First-principles data

- Au2UTe6 (space group I4/mmm): r2SCAN+rVV10 volume per atom 27.4 A^3/atom
- orthorhombic C5 Cu1 (space group Cmmm): r2SCAN+rVV10 formation enthalpy 0.29 eV/atom
- Sb2S3 (space group Pnma), neutral S vacancy: HSE06+D3 E<sub>f</sub>(V<sub>X</sub>) for the most electronegative element X 1.95 eV, net magnetic moment of the vacancy supercell relative to the pristine supercell 0.00 μB
- Ni2GaAlS5 (space group Pmma): r2SCAN+rVV10 calculated lowest direct bandgap 1.32 eV
- orthorhombic O6 Re1 Ti2 (space group Pbcn): DFT-r2SCAN magnetization M 0.00 μB/atom
- tetragonal P2 Se6 Sr1 (space group I4/mcm): DFT-r2SCAN formation enthalpy -0.62 eV/atom
- Cs2Ni2Mo3O12 (space group P213): r2SCAN+U (remark: the magnetic order is undecided) magnetization M 0.00 μB/atom
- Sr2Th4H13 (space group P3m1): DFT-r2SCAN volume per atom 13.6 A^3/atom
- monoclinic Cr1 F5 Sc1 (space group P2<sub>1</sub>/c): r2SCAN+U formation enthalpy -3.58 eV/atom
- Pd2C (space group Cmcm): DFT-r2SCAN crystal density 9.61 g cm⁻³, energy relative to competing phases 96 meV atom⁻¹, cohesive energy (E<sub>coh</sub>) 5.18 eV/atom, D(E<sub>F</sub>) 1.10 per eV per atom
- CrSBr (space group P-3m1): r2SCAN+rVV10 (remark: the magnetic order is undecided) magnetization M 1.00 μB/atom; vs lab value: CrSBr (orthorhombic layered van der Waals, Pmmn): saturation moment per atom = 0.9167 μB (single crystal, in a saturating field, magnetization)
- orthorhombic Al1 Ni1 S2 (space group I2<sub>1</sub>2<sub>1</sub>2<sub>1</sub>): DFT-r2SCAN formation enthalpy -0.86 eV/atom